{"compound": "GaCu₇", "space_group": "Fm3̄m", "method": "r²SCAN", "D_calc [g/cm3]": 9.09, "energy relative to competing phases [meV/atom]": 3, "cohesive energy [eV per atom]": 3.81, "electronic density of states at the Fermi level N(E_F) [per eV per atom]": 0.24}
{"compound": "Zr₄As₃Te₂", "space_group": "P3̄m1", "method": "PBEsol", "net magnetic moment μ [μ_B/atom]": 0.00}
{"compound": "Au2InGa2Pb", "space_group": "R3m", "method": "r2SCAN+rVV10", "D_calc [g/cm3]": 10.61, "cohesive energy [eV per atom]": 3.38, "electronic density of states at the Fermi level N(E_F) [per eV per atom]": 0.36}
{"compound": "NdCsTe₄", "space_group": "P4/nbm", "method": "r2SCAN+rVV10", "volume [Å3/atom]": 38.2}
{"compound": "Pd₄P", "space_group": "Cmmm", "system": "(010) surface plane", "method": "r²SCAN", "surface energy per unit area [J/m^2]": 1.36}
{"compound": "knock-on displacement of Cd in GaP at a strain of −2.5%", "method": "Our DFT code (PBE, frozen lattice)", "E_d [eV]": 10.4, "threshold electron energy E_th for atomic displacement [keV]": 387, "Frenkel defect energy [eV]": 7.38, "activation energy E_a for return to the lattice site [eV]": 3.05}
{"compound": "SnAg₅Ac₂Cs", "space_group": "P6̄m2", "method": "r²SCAN", "volume [Å3/atom]": 31.0}
{"compound": "SiC: 4H-SiC with 3 O added and 1 C removed, in charge state +2, structure 1f12c7", "method": "Our DFT code (PBEsol)", "energy referenced to the starting point [eV]": -1.88}
{"compound": "BiTeI", "space_group": "P3m1", "measured": "band gap = 0.38 eV (trigonal layered ambient-pressure phase)", "method": "HSE06", "calculated bandgap [eV]": 1.70}
{"compound": "BiYO₃", "space_group": "R3̄", "method": "r2SCAN+D4", "D_calc [g/cm3]": 6.87, "energy relative to competing phases [meV/atom]": 115}
{"compound": "CoYC₂", "space_group": "Amm2", "system": "(111) surface plane", "method": "RPBE", "nitrogen adsorption energy calculated with the RPBE functional [eV]": -0.49}
{"compound": "crystal of SnSe with sodium doping of 10^18.5 per cm³, thermally annealed at 250 °C following 300 °C growth at anion share 1 under hydrogen at 10^−2 bar", "method": "VASP (PBEsol with hybrid band edges)", "log₁₀ of the hole density in cm⁻³": 18.51, "log₁₀ solid solubility (cm⁻³)": 19.42, "supersaturation Δμ [eV]": -0.217}